Crystal, Space group, Case, Method, Remark, Cell volume per atom [Å³ per atom], experiment
zincblende SiC, -, -, PBE, -, 10, volume 10.35 Å³/atom (diffraction)
NaCl-type CeS, -, -, r2SCAN, -, 23, volume 24.11 Å³/atom (diffraction)
BaSb2O6, P-31m, +0.8% biaxial strain in the (0001) plane, SevenNet-0 (machine-learned potential), -, 17, "unstrained BaSb2O6 (P-31m): volume 15.59 Å³/atom (294 K, diffraction)"
MoPdGe, P-62m, -, PET-OMat-S (machine-learned potential), -, 15, -
rhombohedral CrBr3, -, -1% equibiaxial strain in (0001), rev-vdW-DF2, -, 26, unstrained CrBr3 (R-3): volume 25.74 Å³/atom (diffraction)
AlCu, No. 221, at 4 GPa, optB86b-vdW, -, 13, AlCu (C2/m) at ambient pressure: volume 14.03 Å³/atom (diffraction)
MgHg2N2, P-3m1, -, PBE, -, 15, -
FeCoB2, Pmn21, -, PET-OMat-S (machine-learned potential), -, 8, -
Li4In2GaAs, No. 166, -, PBEsol, -, 17, -
β-Ga2Se3, -, -, PBEsol, -, 24, volume 24.56 Å³/atom (diffraction)
ordered Zr0.5Ti0.5O2, No. 8, +2% equibiaxial strain in (001), rigid-ion Morse (force field), doubtful, 14, -
GeBiSbS4, No. 160, -, LDA, -, 22, -
MgO, Fm-3m, -, PBE+D3(BJ), -, 10, volume 9.33 Å³/atom (diffraction)
Pb3HfTi2O9, No. 65, -, PBEsol, -, 13, -
LaAu, No. 63, at 0.5 GPa, WC, -, 26, -
Li7NbAs4, No. 15, -, PBEsol, -, 18, -
tetragonal Nb5Ge3, -, -1.5% equibiaxial strain in (110), PBE, -, 17, -
BaSr3VO6, No. 167, -, PBE+U, -, 16, -
ScHfCo2, Pm-3m, -, PET-OMat-S (machine-learned potential), -, 16, -
wurtzite InP, No. 186, -, PBE+D3, -, 26, InP (F-43m): volume 25.41 Å³/atom (diffraction)
W6Mo, No. 69, -, PBE, -, 16, -
Na2Ba2H3F3, No. 115, at 6 GPa, PET-OMat-S (machine-learned potential), -, 14, -
Cd3Hg3Se2Te4, No. 156, -, Stillinger-Weber (force field), -, 32, -
LiBiO3, R3c, -, PBEsol, -, 12, -
ordered Mg0.625Zn0.375S, No. 160, -, PBEsol, -, 17, -
CsCl-type CuPd, -, -, PBE, -, 14, volume 13.34 Å³/atom (diffraction)
TaPO5, No. 15, -2.4% equibiaxial strain in (100), CHGNet 0.3.0 (machine-learned potential), -, 13, unstrained TaPO5 (P21/c): volume 14.08 Å³/atom (diffraction)
NaAgSe, P4/nmm, -, LDA, -, 22, -
rock-salt InN, Fm-3m, started as rocksalt, GFN1-xTB (tight binding), -, 14, InN (P63mc): volume 15.39 Å³/atom (diffraction)
SnSi4C, Cm, -, PBE, -, 20, -
TiO2, P3121, +1% uniaxial strain along [11-20], PBE, -, 20, unstrained TiO2 (P42/mnm): volume 10.38 Å³/atom (diffraction)
zinc-blende AlAs, F-43m, at 6 GPa, MACE-MPA-0 (machine-learned potential), -, 22, AlAs (F-43m) at ambient pressure: volume 22.67 Å³/atom (diffraction)